With DFT-r2SCAN, we obtain for GaNSr (P4/nmm) a volume of 18.7 Å³ per atom.
As measured, CuInTe2 (I-42d) has a formation enthalpy of -107.1 kJ/mol. Calculations on CuInTe2 (I-42d) with DFT (LDA) (remark: doubtful: it includes the strain energy of another functional's geometry) yield a formation energy of -0.21 eV per atom.
Calculations on BCaO3 (P1) with DFT-r2SCAN yield a static dielectric constant of 7.3.
With DFT-HSE06, we obtain for MoPt2Ag (P4/mmm) an elastic constant C13 of 150.5 GPa, an elastic constant C33 of 275.8 GPa, an elastic constant C44 of 92.48 GPa, a Poisson's ratio (Hill average) of 0.303, a longitudinal speed of sound in a polycrystal of 4.529 km/s and a transverse speed of sound in a polycrystal of 2.406 km/s.
With DFT-PBEsol, we obtain for Al2GaInP4 (Cm) (-4.5% biaxial strain in the (001) plane) (remark: without LO-TO splitting) a highest zone-center phonon of 472 cm⁻¹.
With M06-SX, we obtain for C49 HfSi2 (Cmcm) (+1.5% biaxial strain in the (010) plane) a density of states within about 0.2 eV of the Fermi level of 0.203 states/eV per atom.
With DFT-r2SCAN, we obtain for LiO4ScZn2 (I-42m) a volume of 11.9 Å³ per atom.
As measured, CuGaS2 (I-42d) has a volume of 18.72 Å³/atom (diffraction). With DFT (LDA), we obtain for chalcopyrite CuGaS2 (I-42d) a volume of 18.0 Å³ per atom.
Calculations on Lu5ScWO12 (P1) with PET-OMAD-S (machine-learned potential) (remark: without LO-TO splitting) yield a highest zone-center phonon of 775 cm⁻¹.
Calculations on BCl (P4_2/nmc) with HSE06+D3 yield a lowest optical phonon at the zone centre (negative if imaginary) of 34.81 cm⁻¹.
With DFT-r2SCAN, we obtain for CHf3N3Zr (I4mm) (on the lattice of Hf3TiCN3) a density of states within about 0.2 eV of the Fermi level of 0.244 states/eV per atom.
Calculations on CsRb2MgI5 (Immm) with DFT-PBEsol yield a shear modulus (Hill average) of 5.21 GPa, a Young's modulus (Hill average) of 13.77 GPa, a Poisson's ratio (Hill average) of 0.321, a longitudinal speed of sound in a polycrystal of 2.235 km/s and a transverse speed of sound in a polycrystal of 1.148 km/s.
Calculations on Ag2LiS4Sb (I-4) with DFT-HSE06 yield a calculated smallest direct gap of 1.979 eV.
With PBEsol+DMFT, we obtain for HfMo2Si6 (C222) a largest lasting moment of a d shell in the paramagnet of 0.060 μB, a largest instantaneous moment of a d shell of 1.708 μB and a mass enhancement of the quasiparticles of 1.051.
Calculations on L12 CrPd3 (Pm-3m) with rVV10 (remark: not the ground state; without LO-TO splitting) yield a highest zone-center phonon of 215 cm⁻¹.
Calculations on Cs4KNaAt6 (C2/m) with DFT (LDA) yield a formation energy of -1.51 eV per atom.